Crystal & Space group & Case & observed & Functional & Result \\
\hline
tetragonal In3AuBa & I4mm & - & - & PBEsol & minimum optical phonon frequency ω_min at the Γ point (imaginary modes negative) 44.10 cm⁻¹ \\
tetragonal Al6RuTi & P4/mmm & - & - & PET-OMAD-S (machine-learned potential) & minimum optical phonon frequency ω_min at the Γ point (imaginary modes negative) -76.87 cm⁻¹ \\
Ti4HfC4 & I4/m & - & - & PBEsol & minimum optical phonon frequency ω_min at the Γ point (imaginary modes negative) 147.3 cm⁻¹ \\
tetragonal YLa2Mg & P4mm & (001) plane strained biaxially by +1.6% & - & MACE-MPA-0 (machine-learned potential) & minimum optical phonon frequency ω_min at the Γ point (imaginary modes negative) 59.60 cm⁻¹ \\
monoclinic ZrCaGeO5 & C2/c & (001) plane strained biaxially by +1.6% & - & r2SCAN & minimum optical phonon frequency ω_min at the Γ point (imaginary modes negative) 15.90 cm⁻¹; average ε_∞ 3.609; orientationally averaged refractive index in the long-wavelength limit 1.900 \\
Pd4SiGe3 & Pmm2 & - & - & SevenNet-l3i5 (machine-learned potential) & minimum optical phonon frequency ω_min at the Γ point (imaginary modes negative) -57.09 cm⁻¹ \\
monoclinic CuLi5O4 & C2/m & - & - & r2SCAN & minimum optical phonon frequency ω_min at the Γ point (imaginary modes negative) 253.2 cm⁻¹; average ε_∞ 4.105; orientationally averaged refractive index in the long-wavelength limit 2.026 \\
rhombohedral WAl6O12 & R-3 & - & - & r2SCAN & minimum optical phonon frequency ω_min at the Γ point (imaginary modes negative) 191.2 cm⁻¹; average ε_∞ 3.932; orientationally averaged refractive index in the long-wavelength limit 1.983; optical anisotropy Δn (n_e − n_o) -0.035 \\
monoclinic Ag4CuZn & C2/m & - & - & HSE06 & minimum optical phonon frequency ω_min at the Γ point (imaginary modes negative) 55.82 cm⁻¹ \\
tetragonal IrMo2Si3 & P4/mmm & +3% (110) biaxial strain, out-of-plane dimension fixed & - & PBEsol & minimum optical phonon frequency ω_min at the Γ point (imaginary modes negative) 23.66 cm⁻¹ \\
monoclinic Cd3PFI2 & Pm & - & - & r2SCAN & minimum optical phonon frequency ω_min at the Γ point (imaginary modes negative) 25.50 cm⁻¹ \\
trigonal Zr4Ge2CN & P-3m1 & - & - & PET-OMat-S (machine-learned potential) & minimum optical phonon frequency ω_min at the Γ point (imaginary modes negative) 76.62 cm⁻¹ \\
tetragonal AlCuSiSe4 & I-4 & - & - & PET-OMat-S (machine-learned potential) & minimum optical phonon frequency ω_min at the Γ point (imaginary modes negative) 71.62 cm⁻¹ \\
trigonal AlIn5N3P3 & P3m1 & - & - & PBEsol & minimum optical phonon frequency ω_min at the Γ point (imaginary modes negative) 32.97 cm⁻¹ \\
monoclinic SnPb2MgS4 & P2/m & +2.4% uniaxial strain parallel to [100] & - & r2SCAN & minimum optical phonon frequency ω_min at the Γ point (imaginary modes negative) 25.89 cm⁻¹ \\
ZrRu2Sn & Fm-3m & -0.5% biaxial strain in the (001) plane & - & MACE-MPA-0 (machine-learned potential) & minimum optical phonon frequency ω_min at the Γ point (imaginary modes negative) 195.1 cm⁻¹ \\
CdMg5S5Se & P3m1 & - & - & PET-OMAD-S (machine-learned potential) & minimum optical phonon frequency ω_min at the Γ point (imaginary modes negative) 30.06 cm⁻¹ \\
tetragonal diiron boride & - & P = 16 GPa & - & HSE06 & minimum optical phonon frequency ω_min at the Γ point (imaginary modes negative) -164.1 cm⁻¹ \\
trigonal Al2MgSrGe2 & P-3m1 & - & - & PBEsol & minimum optical phonon frequency ω_min at the Γ point (imaginary modes negative) 108.5 cm⁻¹; phonon contribution to the basal-plane electrical resistivity at 300 K 10.77 μΩ·cm; ρ_ph(300 K) along c 54.67 μΩ·cm; electron-phonon coupling constant λ 0.429; electronic MFP λ_e (T = 300 K) 10.76 nm \\
tetragonal SnBe2GeAs4 & I-4 & +2% (001) biaxial strain, out-of-plane dimension fixed & - & r2SCAN & minimum optical phonon frequency ω_min at the Γ point (imaginary modes negative) 94.63 cm⁻¹ \\
CaFeMnP2 & I-4m2 & - & - & PBEsol & minimum optical phonon frequency ω_min at the Γ point (imaginary modes negative) 198.5 cm⁻¹ \\
cubic PtZr3 & Pm-3n & - & - & SevenNet-0 (machine-learned potential) & minimum optical phonon frequency ω_min at the Γ point (imaginary modes negative) 46.47 cm⁻¹ \\
Ruddlesden–Popper Ti3Sr4O10 & - & +1% (001) biaxial strain, out-of-plane dimension fixed & unstrained Ti3Sr4O10 (I4/mmm): electronic permittivity = 4.7 (powder, infrared reflectivity fit) & r2SCAN+D3(BJ) & minimum optical phonon frequency ω_min at the Γ point (imaginary modes negative) -85.06 cm⁻¹; average ε_∞ 5.091; orientationally averaged refractive index in the long-wavelength limit 2.256; optical anisotropy Δn (n_e − n_o) -0.032 \\
tetragonal Al3Ru4W & I4/mmm & -1.5% uniaxial strain parallel to [100] & - & HSE06 & minimum optical phonon frequency ω_min at the Γ point (imaginary modes negative) 144.5 cm⁻¹ \\